DFT results

## monoclinic SrMgPO4F (C2/c)
r2SCAN meta-GGA results
remark: doubtful
direction-averaged hole mass m_h (harmonic mean): 2.736 m_0

## orthorhombic In3GaP2Sb2 (Pmm2)
DFT-LDA results
remark: doubtful: it includes the strain energy of another functional's geometry
ΔH_f: -0.12 eV per atom

## monoclinic PNO (Cc)
B1WC results
theoretical min. direct gap: 7.109 eV

## hexagonal CaScB4 (P6/mmm)
revTPSS results
density of states N(E) averaged over approximately E_F ± 0.2 eV: 0.220 states/eV per atom

## AgCu (Pm-3m)
rSCAN results
density of states N(E) averaged over approximately E_F ± 0.2 eV: 0.280 states/eV per atom
Fermi-surface average of v_F: 13.04 10⁵ m/s

## hexagonal Zr4InGeN2 (P-6m2)
PET-OMat-S (machine-learned potential) results
ΔH_f: -1.18 eV per atom

## triclinic GaAlSTeSe (P1)
PET-OMat-S (machine-learned potential) results
bulk modulus B: 24 GPa

## Ti5In (P-62m), +0.5% biaxial strain in the (0001) plane
r2SCAN meta-GGA results
a-axis length: 5.125 Å
c-axis length: 4.743 Å
mass density: 5.451 g/cm^3
average nearest-neighbor distance: 2.916 Å
d_min(Ti–first shell): 2.910 Å
longest Ti–X distance (X = first-shell neighbor): 2.978 Å

## cubic barium aluminum tantalate (Fm-3m)
MACE-MPA-0+D3(BJ) (machine-learned potential) results
cell volume per atom: 12.8 Å3/atom

## α-quartz silica (P3_221), +2.25% shear, axes [1-100] and [0001]
HSE06 hybrid DFT results
remark: without LO-TO splitting
highest Γ-point phonon frequency: 1188 cm-1
experimental value: unstrained SiO2 (P3221): highest zone-centre phonon = 1157 cm⁻¹ (1.5 K, infrared reflectivity fit)

## orthorhombic WRuAg2 (Cmcm)
PBEsol+DMFT results
largest local d moment surviving at long times in the paramagnet: 0.070 Bohr magnetons
max. instantaneous d moment: 1.517 Bohr magnetons
effective mass enhancement: 1.049

## tetragonal BaZnAl3 (I4mm)
HISS results
remark: without LO-TO splitting
highest Γ-point phonon frequency: 311 cm-1

## monoclinic MgCu2In2S5 (Cm), +4.5% (010) biaxial strain
r2SCAN meta-GGA results
E_strained − E_unstrained: 31.61 meV per atom
average in-plane stress (σ_xx + σ_yy)/2 (tensile > 0): 5.037 GPa

## monoclinic In3AlP2As2 (Cm)
DFT-LDA results
cell volume per atom: 24.8 Å3/atom

## orthorhombic potassium aluminate (Pna2_1)
DFT (PBEsol) results
ΔH_f: -2.59 eV per atom
experimental value: KAlO2 (Pbca): formation enthalpy = -1141 kJ/mol (298 K)

## Ta2V2CN (Imm2)
r2SCAN+SOC results
ΔH_f: -0.65 eV per atom

## ScIn3 (I4/mmm)
DFT (PBEsol) results
phonon-induced electrical resistivity parallel to the basal plane at room temperature: 15.79 μΩ·cm
e-ph resistivity at room temperature (I ∥ c): 13.86 μΩ·cm
electron-phonon coupling strength λ: 0.401
electronic mean free path at room temperature: 7.574 nm

## orthorhombic Ga4PAsSb2 (Amm2)
DFT (PBEsol) results
cell volume per atom: 24.8 Å3/atom

## rhombohedral YInS2 (R-3m)
r2SCAN0 results
theoretical band-gap energy: 2.38 eV

## monoclinic HgZnSSe (Cm)
PET-OMat-S (machine-learned potential) results
G_VRH: 19.88 GPa
Young's modulus (Voigt–Reuss–Hill average): 52.88 GPa
Poisson's ratio (Voigt–Reuss–Hill average): 0.330
speed of sound (longitudinal, polycrystalline): 3.549 km s⁻¹
polycrystalline transverse sound velocity: 1.787 km s⁻¹
θ_D^el: 203.7 K

## orthorhombic Zr2NiP (Amm2)
r2SCAN+rVV10 results
density of states N(E) averaged over approximately E_F ± 0.2 eV: 0.719 states/eV per atom
Fermi-surface average of v_F: 2.927 10⁵ m/s
direction-averaged ω_p: 3.239 eV
(ρλ)_avg over directions: 15.08 10⁻¹⁶ Ω m²

## orthorhombic Ta2NbWMo2 (Cmmm)
DFT (PBEsol) results
speed of sound (longitudinal, polycrystalline): 5.096 km s⁻¹
polycrystalline transverse sound velocity: 2.499 km s⁻¹
θ_D^el: 329.1 K

## monoclinic YAgO2 (C2/m)
MACE-MPA-0 (machine-learned potential) results
remark: without LO-TO splitting
highest Γ-point phonon frequency: 542 cm-1

## kesterite-type copper zinc germanium selenide, in the Cu2ZnSnSe4 lattice
r2SCAN meta-GGA results
remark: doubtful: the gap is so narrow that the bands may be crossed or inverted
theoretical min. direct gap: 0.119 eV
experimental value: unstrained Cu2ZnGeSe4 (I-4): band gap = 1.38 eV (powder, diffuse reflectance)